Benchmark for CeAg2Si2 (I4/mmm)

Lattice constant a: measured: 4.247 Å (diffraction) | calculated: DFT-PBEsol 4.174 Å
Volume: measured: 19.19 Å³/atom (diffraction) | calculated: PET-OMat-S (machine-learned potential) 19.18 Å³/atom; DFT-r2SCAN 19.26 Å³/atom; DFT-PBEsol 18.37 Å³/atom
Lattice constant c: measured: 10.64 Å (diffraction) | calculated: DFT-PBEsol 10.54 Å